Calculated properties

baddeleyite-type TiO2 (P21/c), -1.5% biaxial strain in the (001) plane
functional: B3PW91
theoretical lowest direct band-gap energy E_dir: 4.189 eV
measured: unstrained TiO2 (anatase, I41/amd): smallest direct gap 3.5 eV

Ca2MgTe3 (P-3m1)
functional: DFT-PBEsol
total (electronic + ionic) dielectric constant: 15

W3Al (Pm-3n)
functional: HSE12
density of states within about 0.2 eV of the Fermi energy: 0.271 states/eV per atom

W3MoSi2C6 (P3m1)
functional: DFT-PBEsol
density of states within about 0.4 eV of the Fermi energy: 0.482 states/eV per atom

Hg3ZnSTe3 (R3m)
functional: DFT-PBEsol
elastic stiffness c44: 13.29 GPa
VRH Poisson's ratio: 0.352
speed of sound (longitudinal, polycrystalline): 3.007 km/s
transverse wave speed cT in a polycrystalline solid: 1.438 km/s
θD from elastic constants: 154.2 K

PbCd5Te6 (R3)
functional: hybrid DFT (HSE06)
theoretical bandgap: 1.1 eV

RhPd (P3m1)
functional: DFT-PBEsol
basal-plane ρλ: 4.963 10⁻¹⁶ Ω m²
bulk resistivity × MFP, c direction: 8.316 10⁻¹⁶ Ω m²

sodium cadmium phosphate (NaCdPO4) (I-4)
functional: DFT-PBEsol
K0: 52 GPa

La4PAsSb2 (P2/m), uniaxially strained by +0.5% along [001]
functional: DFT (r2SCAN)
lattice parameter a: 7.738 angstrom
unit cell dimension b: 4.470 angstrom
c-axis lattice parameter: 7.848 angstrom
crystallographic density Dx: 5.867 g/cc
average distance from each atom to its closest neighbor: 3.134 angstrom
shortest As–neighbor distance in the first coordination shell: 3.113 angstrom

wolframite-type nickel molybdate (P2/c)
functional: hybrid DFT (HSE06)
remark: not the ground state
theoretical bandgap: 3.1 eV
measured: band gap 1.7 eV (polycrystal, 295 K, optical reflectance edge)

Ru2Al3 (I4/mmm), +3.38% shear strain between [100] and [001]
functional: DFT (r2SCAN)
remark: without LO-TO splitting
highest Γ-point phonon frequency: 419 cm^-1

PbS (P21/m), at 1.5 GPa
functional: DFT (r2SCAN)
lowest zone-center optical phonon frequency (negative if imaginary): 34.19 cm^-1